Calculated properties

evGW0@r²SCAN run on KPbBr3 (space group R-3c) finished: computed lowest direct bandgap = 3.935 eV
GW (G0W0 from r²SCAN) run on ordered Ga0.25Al0.75P (space group Pmm2), -1.5% biaxial strain in the (100) plane finished: computed lowest direct bandgap = 2.284 eV
DD-r²SCANH run on Br4SW (space group P-1), at 2 GPa finished: computed lowest direct bandgap = 2.423 eV
hybrid DFT (HSE06) run on ordered Mg0.4Cd0.2Zn0.4Se (space group I-4m2), on the lattice of Mg2CdZn2S5 finished: computed lowest direct bandgap = 3.224 eV
HSEsol run on ordered Sr0.5Ca0.5Te2 (space group P4/nbm), +1.6% uniaxial strain along [110] finished: computed lowest direct bandgap = 1.688 eV
TASK run on BaCu2O4 (space group I4_1/a) finished: computed lowest direct bandgap = 0.977 eV
hybrid DFT (HSE06) run on NaO12Pb4Ta3 (space group Im-3m) finished: computed lowest direct bandgap = 3.374 eV, directionally averaged hole effective mass (harmonic mean) = 0.498 mₑ
HSE06@PBE run on InAlAs2 (space group P3m1), on the lattice of InAlP2 finished: computed lowest direct bandgap = 1.689 eV
revPBE0 run on BaClLaS2 (space group P4/nmm) finished: computed lowest direct bandgap = 1.859 eV
DFT (r2SCAN) run on F4Si (space group C2/c), on the lattice of GeF4 finished: computed lowest direct bandgap = 8.906 eV
mTASK run on MoS4Te2W2 (space group Cm), +2% uniaxial strain along [010], other dimensions held finished: computed lowest direct bandgap = 1.605 eV
hybrid DFT (HSE06) run on hexagonal InGaO3 (space group P63/mmc), +1.5% shear strain between [1-100] and [0001] finished: computed lowest direct bandgap = 3.523 eV, energy relative to the unstrained structure = 0.847 meV/atom, shear stress = 1.523 GPa [experiment: unstrained InGaO3 (β-Ga2O3 type, C2/m): band gap = 3.3 eV (approximate)]
GLLB-SC run on W2Mo2S2Te5Se (space group Cm), +1.5% biaxial strain in the (001) plane finished: computed lowest direct bandgap = 1.432 eV
HSE06+D3(BJ) run on C8H18N2Te4 (space group C2/m) finished: computed lowest direct bandgap = 1.714 eV, directionally averaged hole effective mass (harmonic mean) = 0.972 mₑ
PBE0 run on MoPt2Se5Te (space group Cm), +1.5% uniaxial strain along [010] finished: computed lowest direct bandgap = 1.002 eV
PBEsol+D3(BJ) run on C6H2F4O2 (space group P2_1/c) finished: computed lowest direct bandgap = 2.850 eV
hybrid DFT (HSE06) run on ordered Cd0.375Zn0.625S0.5Se0.5 (space group P3m1), at 4 GPa finished: computed lowest direct bandgap = 1.872 eV, directionally averaged hole effective mass (harmonic mean) = 0.443 mₑ
DFT (PBEsol) run on BaSb3 (space group P2_1/c), -1.2% biaxial strain in the (001) plane finished: computed lowest direct bandgap = 0.464 eV
M06-SX run on MgHg5Te6 (space group P3m1) finished: computed lowest direct bandgap = 0.411 eV
DFT (r2SCAN) run on Ta3N5 (space group Cmcm), +1.5% uniaxial strain along [100] finished: computed lowest direct bandgap = 1.772 eV
hybrid DFT (HSE06) run on Ba4Sr3MgGe4 (space group Pm), +0.75% biaxial strain in the (001) plane finished: computed lowest direct bandgap = 0.527 eV, energy relative to the unstrained structure = 0.522 meV/atom, average of the two in-plane principal stresses (tension taken as positive) = 0.358 GPa
HSE06@PBE run on ordered GaSe0.5S0.5 (space group R3m), +2% biaxial strain in the (0001) plane finished: computed lowest direct bandgap = 1.570 eV
hybrid DFT (HSE06) run on beta-MgMoO4, -1.5% biaxial strain in the (001) plane finished: computed lowest direct bandgap = 5.346 eV, energy relative to the unstrained structure = 3.910 meV/atom, average of the two in-plane principal stresses (tension taken as positive) = -2.848 GPa [experiment: MgMoO4 (C2/m): optical gap = 4.97 eV (the energy at which the edge's Urbach tails converge, from 100 to 500 K, by optical absorption, on a single crystal)]
hybrid DFT (HSE06) run on LaMgO4Y (space group Aem2), on the lattice of MgLaScO4 finished: computed lowest direct bandgap = 5.564 eV